With GGA-PBEsol, we obtain for UAl2 [No. 227] a cell length a of 7.614 Å, a crystal density of 8.789 g cm⁻³ and an avg. NN distance r_NN of 2.847 Å. Experiment gives it a = 7.811 Å (fcc) and a density of 8.14 g/cm³ (face-centered cubic).
With HSE, we obtain for ordered Si0.5Ge0.5C [No. 156] (at 4 GPa) a cell length a of 3.127 Å, a cell parameter along the c axis of 20.49 Å, a crystal density of 4.775 g cm⁻³, an avg. NN distance r_NN of 1.901 Å, a minimum first-shell coordination distance d_min of Si of 1.872 Å and a maximum distance from Si to its first-shell neighbors of 1.906 Å.
With r²SCAN, we obtain for Sr6AgIn [No. 139] (+0.75% uniaxial strain along [110]) a cell length a of 5.819 Å, a cell parameter along the c axis of 20.69 Å, a crystal density of 3.547 g cm⁻³, an avg. NN distance r_NN of 3.618 Å, a minimum first-shell coordination distance d_min of Ag of 3.459 Å and a maximum distance from Ag to its first-shell neighbors of 3.459 Å.
With r²SCAN, we obtain for Hf4BN3 [No. 221] a cell length a of 4.581 Å, a crystal density of 13.24 g cm⁻³ and an avg. NN distance r_NN of 2.291 Å.
With r²SCAN, we obtain for CdHg3Zn3Te7 [No. 160] (-1.2% biaxial strain in the (0001) plane) a cell length a of 4.448 Å, a cell parameter along the c axis of 78.29 Å, a crystal density of 6.698 g cm⁻³, an avg. NN distance r_NN of 2.719 Å, a minimum first-shell coordination distance d_min of Cd of 2.793 Å and a maximum distance from Cd to its first-shell neighbors of 2.814 Å.
With r²SCAN, we obtain for Mg3Zn2CdSe3Te3 [No. 8] a cell length a of 7.497 Å, a cell parameter along the b axis of 13.00 Å, a cell parameter along the c axis of 7.464 Å, a crystal density of 4.533 g cm⁻³, an avg. NN distance r_NN of 2.566 Å and a ∠(a, c) of the conventional cell of 109.5 degrees.
Calculations on TiS2 [No. 166] with r2SCAN+rVV10 yield a cell length a of 3.410 Å, a cell parameter along the c axis of 18.91 Å, a crystal density of 2.930 g cm⁻³ and an avg. NN distance r_NN of 2.419 Å. Experimentally, TiS2 (P-3m1) has a density of 3.21 g/cm³ (polycrystal).
Calculations on Cs2AgSbCl6 double perovskite [No. 225] with GGA-PBEsol yield a cell length a of 10.57 Å, a crystal density of 3.988 g cm⁻³ and an avg. NN distance r_NN of 2.859 Å. Experiment gives it a = 10.701 Å (powder X-ray diffraction).